Calculations on RhSn2 (space group I4/mcm, No. 140) with r2SCAN yield a unit-cell edge length a of 6.436 Å, a c-axis length of 5.728 Å, a crystal density of 9.526 g cm⁻³, an average distance from each atom to its closest neighbor of 2.804 Å, a minimum distance from Rh to its nearest neighbors of 2.804 Å and a d_max from Rh to its first coordination shell of 2.864 Å. Experimentally, it has a = 6.4, c = 5.64 Å (C16, above 500 C form). Experimentally, RhSn2 (CoGe2 type) has a density of 9.39 g/cm³ (low-temperature form).

With r2SCAN, we obtain for Sn5S2SeTe2 (space group C2/m, No. 12) a unit-cell edge length a of 14.26 Å, a lattice parameter b of 4.298 Å, a c-axis length of 10.49 Å, a crystal density of 5.870 g cm⁻³, an average distance from each atom to its closest neighbor of 2.953 Å and a ∠(a, c) of the conventional cell of 119.2 degrees.

With optB88-vdW, we obtain for SnGe11 (space group C222, No. 21) (remark: doubtful: it includes the strain energy of another functional's geometry) an E_form of 0.03 eV/atom.

With r2SCAN+D3(BJ), we obtain for CH7P7O4 (space group Pc, No. 7) an E_form of -0.40 eV/atom.

With evGW0@r2SCAN, we obtain for NaLiV2Se3S (space group C2/m) (+1.5% biaxial strain in the (001) plane) a calculated band gap Eg of 0.81 eV.

With r2SCAN, we obtain for Ba4Sn3Ge9 (space group Cm, No. 8) (+0.8% uniaxial strain along [001]) a DOS near EF (about ±0.4 eV) of 0.385 states/eV per atom, an E(ε) − E(0) of 0.358 meV per atom and a uniaxial stress (+ tensile, − compressive) of 0.500 GPa.

Calculations on Sc2SbS (space group Pmmn, No. 59) with OFR2 yield a DOS near EF (about ±0.2 eV) of 0.491 states/eV per atom.

Calculations on L10 PtMn with MACE-MPA-0 (machine-learned potential) (remark: doubtful: it relaxed to a cell whose proportions differ from the given one's by over 8%) yield an E_form of -0.40 eV/atom.

Calculations on Hf2Co3Ga (space group R-3m, No. 166) with PBEsol yield an E_form of -0.47 eV/atom.

Calculations on LuFeNO (space group P4/mmm) with HSE06 (remark: without LO-TO splitting) yield a highest Γ-point phonon frequency of 553 cm⁻¹.

With PBEsol, we obtain for Zr3TaC2N2 (space group R-3m, No. 166) (-1% biaxial strain in the (0001) plane) a DOS near EF (about ±0.2 eV) of 0.289 states/eV per atom, an E(ε) − E(0) of 4.130 meV per atom and a half-trace of the in-plane stress tensor (compression negative) of -5.464 GPa.

With PET-OMat-S (machine-learned potential), we obtain for Sr2Fe2BiPN (space group Cm, No. 8) a mean atomic volume of 20.7 Å³ per atom.

With PBEsol, we obtain for K2SnBr6 (space group I4/m) a calculated minimum direct band gap of 1.576 eV.

With GW (G0W0 from r2SCAN), we obtain for Bi2Se2Te (space group R3m, No. 160) a calculated minimum direct band gap of 0.727 eV. In experiments on Bi2Se2Te (alloy, R-3m), the band gap is 0.25 eV (ARPES at 10-80 K).

With HSEsol, we obtain for MnSnF6 (space group P-1) a largest local magnetic moment (spin contribution) of 4.446 Bohr magnetons.

Calculations on BaNb4O6 (space group P4/mmm, No. 123) with vdW-DF3-opt2 yield a mean atomic volume of 13.1 Å³ per atom.

With HSE06, we obtain for Na2BaSrB2O6 (space group Cm) (+2% biaxial strain in the (100) plane) an electron effective mass m* of 0.51 m_e.

Calculations on Nb2Ru (space group I4/mmm, No. 139) with AM05 yield a DOS near EF (about ±0.2 eV) of 0.940 states/eV per atom and an average band velocity magnitude at EF of 3.896 10⁵ m/s.

Calculations on ScPd2Sb (space group P6_3/mmc, No. 194) with PBEsol+SOC yield a calculated band gap Eg of 0.00 eV.

Calculations on CrTiTaC3 (space group Imm2, No. 44) with r2SCAN yield a mean atomic volume of 10.3 Å³ per atom.

Calculations on Ni3AgSn3 (space group Cm, No. 8) with r2SCAN yield an average nearest-neighbor distance at the 9-coordinate Ag site of 2.814 Å.

With SevenNet-l3i5 (machine-learned potential), we obtain for Ag2Cu5 (space group R-3m, No. 166) an E_form of 0.09 eV/atom.

With GFN1-xTB (tight binding), we obtain for Sn5Si3 (space group P-4m2) a lowest zone-center optical phonon frequency (negative if imaginary) of 16.66 cm⁻¹.

Calculations on La3LuSc2O9 (space group P3m1, No. 156) with HSE06 yield a mean atomic volume of 14.0 Å³ per atom.